DFT results

Calculations on SnCu2MgSSe3 in Cm with BEEF-vdW yield a volume of 24.4 Å³/atom. With SevenNet-l3i5 (machine-learned potential), we obtain for Pb2MgSe3 in P-3m1 a volume of 26.9 Å³/atom. Calculations on PtSi2 in Fm-3m with r2SCAN yield a volume of 16.0 Å³/atom. With vdW-DF3-opt2, we obtain for Y2AuPd in Fm-3m a volume of 21.9 Å³/atom. Calculations on alpha-SrSiO3 in C2/c (+0.8% biaxial strain in the (100) plane) with HSE06 yield a volume of 15.1 Å³/atom. Experimentally, unstrained SrSiO3 (C2/c) has a volume of 14.87 Å³/atom (293 K, diffraction). With PBEsol, we obtain for NaZn2AlSe3S in Cm a volume of 23.3 Å³/atom. With MACE-MPA-0 (machine-learned potential), we obtain for SnNiF6 in R-3 (under 5 GPa) a volume of 12.1 Å³/atom. In the lab, SnNiF6 (R-3) at ambient pressure shows a volume of 13.18 Å³/atom (diffraction). Calculations on AlBN2 in P-4m2 (-3% uniaxial strain along [100]) with PET-OMat-S (machine-learned potential) yield a volume of 8.0 Å³/atom. With HSE06, we obtain for zinc-blende ZnS a volume of 20.0 Å³/atom. Measurements on it find a volume of 19.09 Å³/atom (diffraction). With HSE06, we obtain for Al2Zn2Ca in P4/mmm a volume of 19.5 Å³/atom. Calculations on CaCo2SiGe in I4mm with SevenNet-l3i5 (machine-learned potential) yield a volume of 15.6 Å³/atom. Calculations on NbTlO4 in P2/c with SevenNet-0+D3(BJ) (machine-learned potential) yield a volume of 12.9 Å³/atom. Calculations on NbSe in P-6m2 with HSE06 yield a volume of 17.4 Å³/atom. Calculations on Bi3GaSeTe5 in Pm with rev-vdW-DF2 yield a volume of 33.4 Å³/atom. Calculations on AuSe in C2/m with r²SCAN+rVV10 yield a volume of 23.4 Å³/atom. In experiments on AuSe (C2/m), the volume is 23.02 Å³/atom (diffraction). Calculations on K in Im-3m (-1% biaxial strain in the (001) plane) with AM05 yield a volume of 73.6 Å³/atom. As measured, unstrained K (Im-3m) has a volume of 71.77 Å³/atom (66 K, diffraction). Calculations on Nb2Si3C5 in R3m with PBEsol yield a volume of 11.7 Å³/atom. Calculations on NaCdP in F-43m with HSEsol yield a volume of 21.0 Å³/atom. Calculations on SnMn2Se4 in P2/m with PBEsol (remark: doubtful: it relaxed to a cell whose proportions differ from the given one's by over 8%) yield a volume of 21.4 Å³/atom. With EAM (force field), we obtain for ZrAu2Al in Fm-3m a volume of 19.4 Å³/atom. Calculations on ZnRhV in P4/nmm (-3% equibiaxial strain in (001)) with PBEsol yield a volume of 13.0 Å³/atom. Calculations on Mn3Nb2Ta in P4/mmm with PET-OMat-S (machine-learned potential) yield a volume of 14.4 Å³/atom. Calculations on Ga2Mg4BaSi in P4/mmm with LDA yield a volume of 22.7 Å³/atom. With PET-MAD-S 1.6 (machine-learned potential), we obtain for cinnabar-type CdTe in P3_121 a volume of 31.4 Å³/atom. In the lab, CdTe (F-43m) shows a volume of 34.01 Å³/atom (diffraction). With r2SCAN, we obtain for ordered Al0.5Ga0.5 in R-3m a volume of 16.6 Å³/atom. Calculations on ordered CdS0.2Te0.8 in I-4 with LDA yield a volume of 31.5 Å³/atom. With PBEsol, we obtain for AgHBrI in Pm a volume of 26.5 Å³/atom. Calculations on In3P2As in P3m1 with r²SCAN+rVV10+SOC yield a volume of 26.3 Å³/atom. With PBEsol, we obtain for CdLiNaO2 in P3m1 a volume of 12.4 Å³/atom. Calculations on AgCu3ScMg in R3m with HSE06 yield a volume of 16.0 Å³/atom. Calculations on Ga2Ag2LaSr in P-3m1 (+2.4% axial strain in the [11-20] direction) with vdW-DF-C09 yield a volume of 24.3 Å³/atom. Calculations on GaAuZr6 in Pm-3 with PBEsol yield a volume of 20.0 Å³/atom.